Calculated properties

Calculations on Sr2GaTaO6 (I4/m) with LAK yield a calculated smallest direct gap of 4.858 eV.
Calculations on Y2CdSe4 (Fd-3m) (P = 1.5 GPa) with DFT (PBEsol) yield an enthalpy relative to the P3m1 structure of -385.8 meV/atom.
With DFT (PBE), we obtain for CeIrSi3 (I4mm) (remark: doubtful) a density of states within about 0.2 eV of the Fermi level of 1.019 states/eV per atom and a spin polarisation near the Fermi level of 48.23 %.
With DFT (PBEsol), we obtain for Pt2Ni3Ge2Si3 (P3m1) a calculated band gap of 0.00 eV.
With PBE+D3(BJ), we obtain for HfSeTe (P3m1) (+3% strain along the [1-100] axis, no transverse cell relaxation) a calculated band gap of 0.00 eV.
With DFT (PBEsol), we obtain for a 2D slab of GeS (uniaxially strained in-plane by +1.2%, normal to a shortest lattice vector) an ionization potential of 4.63 eV.
With HSE06@PBE, we obtain for Hf3Si3N8 (R3) a calculated smallest direct gap of 4.092 eV.
With DFT (PBE), we obtain for gamma-WO3 a lattice constant a of 7.737 Å, a lattice constant b of 7.549 Å, a lattice constant c of 7.865 Å, a density of 6.705 g/cm³, a mean distance to the nearest neighbour of 1.818 Å and a β of the conventional cell of 90.00 °. Measurements on it find a = 7.297, b = 7.528, c = 7.68 Å (monoclinic, powder, P21/n setting, XRD Rietveld refinement, on the paper's own axes) and a density of 7.16 g/cm³ (specific gravity).
With PBE+U, we obtain for KPdNiF5 (Imma) a largest spin moment on one atom of 1.830 μB.
With PBEsol+D3(BJ), we obtain for AsAlO3 (R3m) (at 6 GPa) a volume of 10.4 Å³/atom.
Calculations on B1 PbSe (biaxially strained by +1% in the (111) plane) with PET-OMAD-S (machine-learned potential) yield an energy relative to the unstrained cell of 0.859 meV/atom and a mean in-plane stress, positive in tension of 0.471 GPa.
Calculations on ScBi2S4I (P4/mmm) with PET-MAD-S 1.6 (machine-learned potential) yield a formation energy of -0.81 eV/atom.
Calculations on MgMn2S4 (Fd-3m) (-4.5% uniaxial strain parallel to [110]) with DFT (PBE) yield a calculated band gap of 0.00 eV.
With PET-OMat-S (machine-learned potential), we obtain for Hf2Ti2N3 (R3m) a formation energy of -1.48 eV/atom.
With DFT (PBE), we obtain for a sheet of SnSe2 (remark: doubtful: the gap is so narrow that the bands may be crossed or inverted) a calculated band gap of 0.02 eV.
With RPBE, we obtain for WNiGe (P4/nmm) a density of states within about 0.2 eV of the Fermi level of 0.374 states/eV per atom.
With HSE06@PBE, we obtain for P2TeO8 (C2/m) a calculated band gap of 2.75 eV.
Calculations on InGaAl2O6 (Cm) (biaxially strained by +0.5% in the (001) plane) with MACE-MPA-0 (machine-learned potential) yield an energy relative to the unstrained cell of 0.400 meV/atom and a mean in-plane stress, positive in tension of 1.155 GPa.
Calculations on In4NAsSb2 (R3m) with DFT-LDA yield a formation energy of 0.11 eV/atom.
Calculations on EuGaO3 (C2/m) with SevenNet-l3i5 (machine-learned potential) yield a shear modulus (Hill average) of 41.57 GPa and a Young's modulus (Hill average) of 111.5 GPa.
With DFT (PBEsol), we obtain for TiWO5 (I4mm) a volume of 17.4 Å³/atom.
With rev-vdW-DF2, we obtain for MgZnBr4 (P2/m) a formation energy of -1.41 eV/atom.
With SCAN, we obtain for ω-WB2 (biaxially strained by -0.8% in the (10-10) plane) a density of states within about 0.4 eV of the Fermi level of 0.248 states/eV per atom.
Calculations on MnPtNiGa (F-43m) with DFT (PBEsol) yield a density of states within about 0.2 eV of the Fermi level of 0.624 states/eV per atom, a mean Fermi velocity of 4.793 10⁵ m/s, a spin polarisation near the Fermi level of -29.48 % and a largest spin moment on one atom of 3.485 μB.